Computed values

According to HSE06 hybrid DFT, an isolated sheet of AlGa3Te2SeS has a computed E_g of 1.57 eV.

At the HSE06+D3(BJ) level, chalcopyrite BeSnAs2(110) (t_film = 15.8 Å) shows a computed E_g of 0.96 eV.

At the r2SCAN meta-GGA level, Co3NiSiGe (Pm) shows a computed E_g of 0.00 eV.

At the HSE06@PBE level, β-PtI2(001) (P21/c) (t_film = 10.0 Å) shows a computed E_g of 1.12 eV.

Experiment gives Bi2Se3 (tetradymite-type, 6 quintuple layers, R-3m) an optical gap of 0.5 eV (few layers, film, 6 layers, optical absorption). At the PBEsol+D3(BJ) level, a sheet of rhombohedral Bi2Se3 (R-3m) (1 layer) shows a computed E_g of 0.91 eV.

When WO3 (P21/c) is measured, the band gap is 2.7 eV (indirect). At the HSE06@PBE level, tetragonal WO3 (P4/ncc) shows a computed E_g of 2.72 eV.

At the DFT-LDA level, VSeTe (P-3m1) shows a computed E_g of 0.00 eV.

According to HSE06@PBE, SnGeO4(110) (I41md) (t_film = 4.7 Å) has a computed E_g of 3.52 eV.

According to PBE0, AlNbO4(010) (Pbcn) (t_film = 11.3 Å) has a computed E_g of 5.02 eV.

In the lab, Al0.5In0.5P (alloy, F-43m) shows a smallest direct gap of 2.69 eV (film, 5 K). According to PBE0@PBE, CuPt-ordered InAlP2 (R3m) has a computed E_g of 2.70 eV.

At the PBE+D3(BJ) level, an isolated sheet of Sn3S4Se2 (Cm) (2 ML) shows a computed E_g of 0.91 eV.

Experimentally, bulk TiS3 (P21/m) has a band gap of 1.3 eV. At the HSE06 hybrid DFT level, a sheet of TiS3 (P21/m) (1 layer) shows a computed E_g of 1.14 eV.

In experiments on bulk InP (F-43m), the band gap is 1.35 eV (300 K). At the HSE06@PBE level, InP(110) (t_film = 10.5 Å) shows a computed E_g of 1.62 eV.

According to RPBE, the (110) surface of FeTi2S4 (C2/m) (9.5 Å film) (remark: doubtful) has a computed E_g of 0.00 eV.

At the HSE06@PBE level, CsGeCl3 (P21/m) shows a computed E_g of 4.68 eV.

According to HSE03, an isolated sheet of InGaSSe (R3m) (4 ML) has a computed E_g of 1.44 eV.

According to HSE06 hybrid DFT, MgTe3 (P-421m) has a computed E_g of 0.99 eV.

Measurements on MgSe (zinc blende, F-43m) find a band gap of 4.05 eV (300 K). According to r2SCAN meta-GGA, NaCl-type MgSe has a computed E_g of 2.45 eV.

According to PBE+D3(BJ), SrMgO2(001) (Pnma) (t_film = 10.8 Å) has a computed E_g of 2.88 eV.

According to DFT (PBE), CsTlBr3 (Pm-3m) has a computed E_g of 0.00 eV.

According to DFT (PBE), ScV2Ni2N5 (Cmmm) has a computed E_g of 0.00 eV.

At the HSE06@PBE level, cubic perovskite CsPbF3 shows a computed E_g of 3.78 eV.

At the DFT (PBEsol) level, PtRu3Ni2Si3 (Amm2) shows a computed E_g of 0.00 eV.

At the DFT (PBE) level, LuNiZnIn (F-43m) shows a computed E_g of 0.00 eV.